HSE06 hybrid DFT run on LaV2ReO10 (I4/m) finished: theoretical lowest direct bandgap = 4.37 eV, theoretical band gap with SOC = 4.29 eV
HSE06 hybrid DFT run on Sr4Bi3F17 (R-3) finished: theoretical lowest direct bandgap = 6.44 eV
HSE06 hybrid DFT run on MoO2(TeO3) (P21/m) finished: theoretical lowest direct bandgap = 3.68 eV, theoretical band gap with SOC = 2.88 eV
HSE06 hybrid DFT run on NaHg2GaSe4 (I-4) finished: theoretical lowest direct bandgap = 1.17 eV, theoretical band gap with SOC = 1.05 eV, crystallographic density D_x = 5.95 g cm⁻³, decomposition energy ΔE_d (compound minus competing phases) = 33 meV atom⁻¹
HSE06 hybrid DFT run on Gd3CuO6 (P-1) finished: theoretical lowest direct bandgap = 2.55 eV, crystallographic density D_x = 7.82 g cm⁻³, decomposition energy ΔE_d (compound minus competing phases) = 41 meV atom⁻¹
HSE06 hybrid DFT run on La4Ta2O11 (P42/n) finished: theoretical lowest direct bandgap = 5.37 eV, theoretical band gap with SOC = 5.36 eV
HSE06 hybrid DFT run on CdZnSeS (I212121) finished: theoretical lowest direct bandgap = 2.20 eV, theoretical band gap with SOC = 2.11 eV [lab value: Cd0.5Zn0.5S0.5Se0.5 (wurtzite, P63mc): band gap = 2.45 eV (film, 300 K, optical transmission), band gap = 2.43 eV (film, 300 K, optical transmission)]
HSE06 hybrid DFT run on Hf5Ge2Si3O20 (I41/amd) finished: theoretical lowest direct bandgap = 7.00 eV, theoretical band gap with SOC = 7.00 eV
HSE06 hybrid DFT run on TlGaO2(OH)2 (Cm) finished: theoretical lowest direct bandgap = 2.69 eV
HSE06 hybrid DFT run on InGaO3 II finished: theoretical lowest direct bandgap = 3.51 eV [lab value: InGaO3 (β-Ga2O3 type, C2/m): band gap = 3.3 eV (approximate)]
HSE06 hybrid DFT run on Ti3Si21N32 (P-6) finished: theoretical lowest direct bandgap = 2.85 eV, crystallographic density D_x = 3.35 g cm⁻³
HSE06 hybrid DFT run on Ag5AlTe4 (P1) finished: theoretical lowest direct bandgap = 0.90 eV
HSE06 hybrid DFT run on Bi4Si3Se12 (I-43d) finished: theoretical lowest direct bandgap = 1.91 eV, theoretical band gap with SOC = 1.25 eV
HSE06 hybrid DFT run on Ca4Bi4UO13 (P4/m) finished: theoretical lowest direct bandgap = 2.96 eV
HSE06 hybrid DFT run on orthorhombic Y2Mo3O12 (Pbcn) finished: theoretical lowest direct bandgap = 5.53 eV, theoretical band gap with SOC = 5.47 eV [lab value: Y2Mo3O12 (phase not stated): optical gap = 4.1 eV (undoped, sol-gel sample, absorbs water, optical absorption)]
HSE06 hybrid DFT run on NaHoGe2Te4 (Pm) (remark: 4f levels left out) finished: theoretical lowest direct bandgap = 1.43 eV, theoretical band gap with SOC = 1.20 eV